Simulation summary

[LDA] tetragonal YOF, +1.5% shear strain between [110] and [001]: strain energy = 0.393 meV atom⁻¹, shear stress = 0.660 GPa
[r²SCAN] CaRhN (P4/mmm): basal-plane ρλ = 50.21 10⁻¹⁶ Ω m², c-axis resistivity scaling figure of merit (ρ_0λ) = 4.263 10⁻¹⁶ Ω m²
[HSE06] 27R-SiC (R3m): cell length a = 3.073 Å, c lattice constant = 67.88 Å, theoretical density = 3.238 g/cc, mean nearest-neighbor separation = 1.881 Å, minimum distance from Si to its nearest neighbors = 1.880 Å, largest Si–ligand distance in the first coordination shell = 1.891 Å [experiment: a = 3.08, c = 68 Å (27R), density = 3.21 g/cm³ (27R)]
[r²SCAN+D4] KInO2 (P63/mmc), -1% biaxial strain in the (11-20) plane: lowest ω_opt(Γ) (< 0 if imaginary) = 57.66 cm^-1, relative permittivity ε_r (electronic contribution, averaged over directions) = 3.599, long-wavelength index of refraction (isotropic average) = 1.897
[Stillinger-Weber (force field)] ordered HgS0.4Te0.6 (R3m): incompressibility = 49 GPa
[HSE06] NbWSiC3 (P3m1): density of states within about 0.2 eV of the Fermi energy = 0.287 states/eV per atom, G_H = 94.55 GPa, VRH Young's modulus = 250.2 GPa, elastic tensor component C11 = 402.7 GPa, elastic tensor component C12 = 131.8 GPa, elastic tensor component C13 = 151.2 GPa
[PET-OMAD-S (machine-learned potential)] AuCu4In2Sn (Pmm2): atomic volume = 17.7 Å³ per atom
[LDA] SbPO4 (Cmcm): theoretical band gap = 3.45 eV
[LDA] WO2 (Fm-3m), +1% biaxial strain in the (001) plane: atomic volume = 9.6 Å³ per atom [experiment: unstrained WO2 (P21/c): volume = 11.09 Å³/atom (diffraction)]
[rigid-ion Morse (force field)] TiO2(B) (C2/m) (remark: doubtful: it relaxed to a cell whose proportions differ from the given one's by over 8%): atomic volume = 12.3 Å³ per atom [experiment: TiO2 (P42/mnm): volume = 10.41 Å³/atom (diffraction)]
[r²SCAN] La2PtPdP2 (P-6m2): atomic volume = 21.1 Å³ per atom
[r²SCAN+D3(BJ)] SnPtS2Se2 (C2/m), +1.6% uniaxial strain along [001], other dimensions held: mean nearest-neighbor separation = 2.484 Å, minimum distance from S to its nearest neighbors = 2.417 Å, largest S–ligand distance in the first coordination shell = 2.589 Å
[r²SCAN] CaZrZnGa (F-43m): density of states within about 0.2 eV of the Fermi energy = 0.743 states/eV per atom, average Fermi velocity = 3.604 10⁵ m/s, direction-averaged ω_p = 3.948 eV, mean ρ_0 × λ over crystal directions = 13.24 10⁻¹⁶ Ω m²
[WC] rock-salt NaBr (Fm-3m): theoretical lowest direct bandgap = 4.071 eV [experiment: band gap = 7.7 eV (single crystal)]
[HISS] ordered Sn0.25Si0.5Ge0.25 (Cm): Si3Ge–Sn3Ge mixing energy (C2/m endmembers as reference) = 66.32 meV atom⁻¹
[r²SCAN+SOC] MoNiAl2 (P4/mmm): theoretical band gap = 0.00 eV
[MACE-MPA-0 (machine-learned potential)] Mo2AlSb3 (P-4m2) (remark: without LO-TO splitting): highest Γ-point phonon frequency = 312 cm^-1
[GGA-PBEsol] stannite-type Cu2ZnSiS4 (remark: without LO-TO splitting): highest Γ-point phonon frequency = 496 cm^-1
[SevenNet-l3i5 (machine-learned potential)] SrRhGa3 (I4mm): elastic tensor component C44 = 16.27 GPa, polycrystalline Poisson's ratio ν (Hill average) = 0.394, polycrystalline longitudinal elastic wave velocity v_l = 3.623 km s⁻¹, aggregate shear-wave velocity V_S = 1.516 km s⁻¹, Debye temperature from elastic constants = 184.5 K
[PET-OMat-S (machine-learned potential)] YCuNiP2 (I-4m2): lowest ω_opt(Γ) (< 0 if imaginary) = 73.82 cm^-1
[r²SCAN] TiSe2 (Pbcn), -0.8% biaxial strain in the (001) plane: lowest ω_opt(Γ) (< 0 if imaginary) = 68.88 cm^-1
[r²SCAN] TaCo2B2 (I4/mmm), -0.75% biaxial strain in the (110) plane (remark: without LO-TO splitting): highest Γ-point phonon frequency = 691 cm^-1
[r²SCAN+rVV10] ZrWGeS6 (P3m1): theoretical density = 4.988 g/cc, mean nearest-neighbor separation = 2.463 Å, cell length a = 3.448 Å, c lattice constant = 17.47 Å, ⟨d⟩ from the W site to its 6 NNs = 2.451 Å
[HISS+SOC] ordered GaTe0.25Se0.75 (Pm): theoretical band gap = 1.32 eV
[r²SCAN] C40 WSi2 (remark: doubtful: the gap is so narrow that the bands may be crossed or inverted): theoretical lowest direct bandgap = 0.827 eV
[HSE03] Zr2CrN (R-3m): magnetic moment per atom = 1.06 μB/atom
[BLYP] MnAu2Ga (Fm-3m), -1.2% uniaxial strain along [110]: density of states within about 0.2 eV of the Fermi energy = 0.424 states/eV per atom, average Fermi velocity = 7.659 10⁵ m/s, spin polarization near the Fermi level = -19.33 %, largest atomic spin magnetic moment = 3.973 μ_B
[vdW-DF2] ordered Cd0.5Hg0.5Te (R3m): atomic volume = 40.7 Å³ per atom
[r²SCAN] Mg2CuAlSe4 (I-42m), -3% biaxial strain in the (100) plane: lowest ω_opt(Γ) (< 0 if imaginary) = 62.90 cm^-1
[GGA-PBEsol] PbFCl-type LaSeF: Debye temperature from elastic constants = 311.6 K
[PBEsol+SOC] Ba4P2IBr (P2/m): atomic volume = 37.4 Å³ per atom
[HSE06] Ca4Nb2O9 (P63/m): theoretical lowest direct bandgap = 5.739 eV